DFT results

Formula & Symmetry & Case & Functional & Remark & Volume per atom [A^3/atom] & experiment \\
\hline
TaBSi$_2$ & #156 & - & DFT-r2SCAN & - & 13.7 & - \\
lead zirconate & #38 & - & DFT-r2SCAN & - & 14.7 & volume 14.36 Å³/atom (diffraction) \\
K-Fe-Hg compound KFe$_2$Hg$_9$ & #191 & - & DFT-PBE & - & 25.7 & - \\
yttrium scandium indium nitride Y$_2$ScIn$_3$N$_6$ & #5 & ε_[001] = +1.6%, uniaxial & DFT-r2SCAN & - & 13.3 & - \\
GaCuSiO4 & #24 & under an applied pressure of 3 GPa & MACE-MPA-0 (machine-learned potential) & - & 11.4 & - \\
copper antimony diselenide & #160 & P = 2 GPa & DFT-PBE & - & 25.6 & - \\
chromium tungsten nitride CrWN$_2$ & #25 & - & DFT-PBE & - & 9.4 & - \\
ordered W$_{0.75}$Mo$_{0.25}$O$_3$ & #107 & - & PET-OMat-S (machine-learned potential) & - & 14.3 & - \\
Al2AsSb & P-4m2 & - & revPBE & - & 27.2 & - \\
Cd2SnSe2Te & P3m1 & at 1.5 GPa & DFT-PBE & - & 25.9 & - \\
ordered Sn$_{0.5}$Ge$_{0.5}$O$_2$ & #113 & - & DFT-PBE & - & 11.4 & - \\
ordered PdSi$_{0.25}$Ge$_{0.75}$ & #6 & - & DFT-PBE & - & 16.4 & - \\
MgZnNI & #160 & - & MACE-MPA-0 (machine-learned potential) & - & 17.4 & - \\
PbZr$_3$C$_2$Ge$_2$ & #35 & - & DFT-r2SCAN & - & 22.3 & - \\
Fe$_2$GeS$_2$Se & #7 & ε_[001] = -1.6%, uniaxial & PET-OMAD-S (machine-learned potential) & - & 13.9 & - \\
silver copper oxide AgCu$_7$O$_4$ & #166 & - & MACE-MPA-0 (machine-learned potential) & doubtful: it relaxed to a cell whose proportions differ from the given one's by over 8% & 13.8 & - \\
Co-Ni-Cu compound CoNi$_2$Cu$_2$ & #139 & - & PET-OMat-S (machine-learned potential) & - & 11.2 & - \\
tin tungsten oxide SnWO$_5$ & #6 & P = 20 GPa & DFT-PBE & - & 12.0 & - \\
antifluorite beryllium carbide & - & +2.4% equibiaxial strain in (110) & DFT-PBEsol & - & 7.0 & unstrained Be2C (Fm-3m): volume 6.77 Å³/atom (diffraction) \\
nickel & #225 & - & PET-OMat-S (machine-learned potential) & - & 10.8 & volume 10.94 Å³/atom (diffraction) \\
Na$_3$Cl$_2$I & #164 & +1.6% equibiaxial strain in (0001) & PET-MAD-S 1.6 (machine-learned potential) & - & 25.9 & - \\
calcium vanadium oxide Ca$_3$VO$_4$ & #221 & - & DFT-PBEsol & - & 12.4 & - \\
MgO & Fm-3m & +3% biaxial strain in the (111) plane & CHGNet 0.3.0 (machine-learned potential) & - & 10.0 & unstrained MgO (Fm-3m): volume 9.35 Å³/atom (300 K, diffraction) \\
GaAl$_2$P$_2$As & #156 & - & PBEsol+D3(BJ) & - & 20.8 & - \\